DFT results

Formula & Space group & System & Functional & Remark & Result & experiment \\
\hline
TmZr$_{2}$Sn & #63 & - & PBEsol with the coupling to phonons & - & Sommerfeld constant γ 6.43 mJ/(mol K²) & - \\
Ta$_{2}$Pt$_{3}$Se$_{8}$ & #55 & (110) facet & DFT (r2SCAN) & - & surface formation energy 0.16 J/m² & - \\
Y2Zn15Ga2 & R-3m & - & DFT (r2SCAN) & - & fraction of the positive contribution to thermal expansion canceled by modes with negative Grüneisen parameters at 300 K (r2SCAN) 0.00 %; fully quasi-harmonic mean linear thermal expansivity at T = 300 K computed with r2SCAN 20.8 ppm/K; tensile modulus × squared mean CLTE (300 K, r2SCAN) 51.6 J/(m³ K²) & - \\
ZnGa$_{10}$O$_{16}$ & #160 & - & DFT (r2SCAN) & - & κ$_{ph}$,a (300 K, r2SCAN BTE) 13.26 W m-1 K-1; lattice thermal cond. κ$_{latt}$ ∥ b (T = 300 K, r2SCAN, Boltzmann eq.) 13.26 W m-1 K-1; κ$_{L}$,c(300 K) from DFT (r2SCAN) + phonon BTE 13.55 W m-1 K-1; mean free path above which phonons carry half of the heat at 300 K (Boltzmann transport, r²SCAN) 104.3 nm; mean κ$_{lat}$ at 300 K with no phonon–isotope scattering (r2SCAN phonon BTE) 13.49 W m-1 K-1; r2SCAN BTE 4ph share of heat-carrying phonon scattering at T = 300 K 3.5 % & - \\
Ni4BeZn3 & P4/mmm & - & DFT (r2SCAN) & - & mass per unit volume 8.42 g cm⁻³; decomposition energy ΔE$_{d}$ (compound minus competing phases) 7 meV atom⁻¹; cohesive energy of the solid 3.63 eV atom⁻¹; Fermi-level density of states 0.28 per eV per atom & - \\
HfZr$_{5}$N$_{5}$ & #12 & - & DFT (r2SCAN) & - & ħω_p (r²SCAN) 4.22 eV; line resistivity at 8 nm linewidth and 300 K (square cross-section, r2SCAN) 48.5 μΩ·cm; r2SCAN electron-phonon resistivity at 77 K in the Ziman approximation 3.76 μΩ·cm; Drude mean free time of electrons at 300 K from the r2SCAN functional 7.0 fs; phonon-limited TCR at 300 K 0.430 % per K; maximum-to-minimum directional resistivity ratio from the r²SCAN functional 1.88 & - \\
dinickel orthosilicate & #227 & - & r²SCAN+U & without LO-TO splitting & maximum zone-center phonon frequency (no LO-TO splitting) 838 cm⁻¹ & highest zone-centre phonon = 848 cm⁻¹ (Raman) \\
La$_{3}$NS$_{3}$ & #62 & - & G0W0 with spin-orbit coupling & - & theoretical energy gap 2.34 eV & - \\
HfGeO$_{3}$ & #148 & - & Boltzmann equation in r²SCAN+rVV10 & - & r2SCAN BTE coherent share of κ$_{lat}$ at 300 K 2.76 %; mean fractional phonon linewidth at T = 300 K from r²SCAN Boltzmann transport calculations 2.82 %; average κ$_{L}$ at 300 K (BTE, r2SCAN) 8.70 W m-1 K-1 & - \\
Mn2CoSn3 & Cmmm & - & phonons alone in PBEsol, with the spins held in order, at 300 K & relaxed again to a volume 10% smaller than its try's & phonon-limited electron MFP at 300 K 14.4 nm; phonon-limited electrical resistivity at 300 K 15.50 μΩ·cm & - \\
dolomite-type MgSn(BO$_{3}$)$_{2}$ & - & - & HSE06+D3 & - & magnetic moment per atom 0.00 μB per atom & - \\
Cr$_{6}$O$_{11}$ & #2 & - & hybrid DFT (HSE06) & - & theoretical minimum direct band gap 1.30 eV; mass per unit volume 4.98 g cm⁻³; decomposition energy ΔE$_{d}$ (compound minus competing phases) 75 meV atom⁻¹ & - \\